ordered Sr₀.₂₅Ca₀.₇₅Ag (Pmm2), neutral vacant strontium site, 32-atom host supercell; r2SCAN meta-GGA; mean outward shift of the defect site's first shell of neighbours -0.034 Å; largest shift of a host atom 0.097 Å
MnIr₂Al₄, (0001) film, film thickness ~13 Å, plane indexed on the ordered lattice, Ga replacing the outermost Al atoms; r2SCAN+SOC; density of states within about 0.2 eV of the Fermi level 0.380 states/eV per atom; largest spin moment on one atom 3.501 μB; largest orbital moment on one atom, in size 0.033 μB
Hf2TiVO8 (Pmmm); N12-SX; computed gap between filled and empty levels 2.538 eV; largest spin moment on one atom 0.966 μB
TiGeO₄ (P2₁/c); PBEsol+U; computed smallest direct gap 2.042 eV
In₂AlGa₃Te₅Se (Cm); DFT-LDA; mean electron mass 0.18 electron masses
PbCd2STe2 (P3m1), Zn substituting for Cd (next to 4 Te), 1 in 8; RS-DDH; computed widest gap near the Fermi level 1.753 eV; computed gap between filled and empty levels 1.753 eV
MgCd4O5 (I-4), (100) surface, 7.8 Å film; r2SCAN meta-GGA (remark: doubtful: it includes the strain energy of another functional's geometry); surface energy 1.64 J/m²
Ca₃InN₃(001) surface (Cmcm), film 5.0 angstroms in thickness; HSE06 hybrid DFT; electron affinity 2.68 eV
TiWB2 (Amm2), (110) surface, 4.4 Å film; WC; work function 4.41 eV
Y₄ZnAl₃(110) surface (P4/mmm), film 5.0 angstroms in thickness; DFT-LDA (remark: doubtful: it includes the strain energy of another functional's geometry); surface energy 1.38 J/m²
Y₅PdAl₄ (P4/mmm); r2SCAN meta-GGA; volume 23.0 Å³ per atom
C40 TiSi₂ (P6₂22); r2SCAN meta-GGA; energy of formation -0.51 eV per atom [experiment: TiSi2 (Fddd): formation enthalpy = -170 kJ/mol, or -0.59 eV per atom (give or take 0.029, by high-temperature calorimetry)]
AgCu₈(0001) surface (R-3), film 6.3 angstroms in thickness; BLYP (remark: doubtful: it includes the strain energy of another functional's geometry); surface energy 1.17 J/m²
Mg₃SeTe₂(010) surface (Cc), film 13.3 angstroms in thickness; mTASK; ionization potential 6.13 eV
MgZn₅Ge₃O₁₂ (P1); r2SCAN meta-GGA; density 4.530 g/cm³; mean distance to the nearest neighbour 1.807 Å; lattice constant a 8.813 Å; lattice constant b 8.816 Å; lattice constant c 8.820 Å; mean distance from Zn to its 4 nearest neighbours 1.953 Å
Hf₃GeCN (P-3m1), oxygen-on-nitrogen substitution, 12.5% O doping; r2SCAN meta-GGA; density of states within about 0.4 eV of the Fermi level 0.309 states/eV per atom